We ran LDA on the (100) surface of IrB2 in Pmmn (7.8 Å film) (remark: doubtful: it includes the strain energy of another functional's geometry) and found that its γ_surf is 2.32 J/m^2.

When Na_Zr (15-fold site) in orthorhombic Al1 C1 Zr3 in Cmcm (1 of 18 replaced) is calculated with BEEF-vdW (remark: doubtful: it includes the strain energy of another functional's geometry), the substitutional energy is 3.15 eV.

We ran PBEsol on orthorhombic Fe1 O8 Ru1 Sr4 in Cmmm and found that its DOS within ~0.4 eV of E_F is 0.387 states/eV per atom, its electron spin polarization in an energy window around E_F is -42.80 % and its maximum atom-resolved spin moment is 2.246 Bohr magnetons.

When Hf_Ta in monoclinic Ge3 Si3 Ta2 W1 in C2 (1 of 6 replaced) is calculated with PBEsol, the DOS within ~0.4 eV of E_F is 0.304 states/eV per atom.

When monoclinic Nb1 Pt1 S2 Se2 in Pm is calculated with TASK, the calculated band gap E_g is 0.00 eV.

We ran HSE06 on Br_S (next to 1 Ag and 3 Ni) in rhombohedral Ag1 Ni6 S8 in R-3 (1 of 16 replaced) (remark: doubtful: it includes the strain energy of another functional's geometry) and found that its substitutional energy is 0.03 eV.

When tetragonal ordered TiTa0.5Nb0.5Al5Hg in P4mm (intermediate pair) is calculated with r2SCAN, the DOS within ~0.4 eV of E_F is 0.499 states/eV per atom and the energy change ΔE on forming the pair from isolated defects is -0.604 eV.

When Mg_Na (site 1 of 2) in monoclinic In1 Na2 O4 Rh1 in P2/m (1 of 8 replaced) is calculated with N12, the total spin moment m_s of the cell is 1 Bohr magnetons and the maximum atom-resolved spin moment is 0.726 Bohr magnetons.

We ran HSE06 on the (11-20) surface of BaIrNiCu in R3m (6.3 Å film) (remark: doubtful: it includes the strain energy of another functional's geometry) and found that its γ_surf is 1.30 J/m^2.

When trigonal Mn1 Se6 Sr2 Ti1 in P-3m1 is calculated with PBEsol, the volume is 23.2 Å³/atom.

We ran PBEsol on tetragonal Al5 Ni3 Pt1 Ru1 in P4mm and found that its elastic constant C33 is 263.0 GPa, its elastic constant C44 is 114.3 GPa, its Poisson's ratio (Voigt–Reuss–Hill average) is 0.315, its v_L (polycrystal) is 6.033 km/s, its isotropic aggregate V_S is 3.138 km/s and its Debye temperature from elastic constants is 449.9 K.

We ran r2SCAN on RbBiF6 in R-3 and found that its a is 7.712 Å, its unit-cell edge length c is 7.797 Å, its crystallographic density D_x is 5.067 g cm⁻³, its mean nearest-neighbour distance is 2.124 Å and its shortest nearest-neighbor distance is 2.006 Å. In experiments on it, a = 7.71, c = 7.89 Å (powder).

When the (101) facet of tetragonal Ag3 Cu7 in P4/mmm (11.2 Å thick film) is calculated with EAM (force field), the γ_surf is 1.40 J/m^2.

We ran HSE06 on MnRuIrGe in F-43m and found that its magnetization M is 1.05 μB/atom.

We ran HSE06 on S_N in orthorhombic C1 N1 Ta2 in Cmc21 (1 of 8 replaced) and found that its DOS within ~0.4 eV of E_F is 0.413 states/eV per atom.

When hexagonal Pb8 Ru1 in P-62m is calculated with MACE-MPA-0 (machine-learned potential), the B_0 is 40 GPa.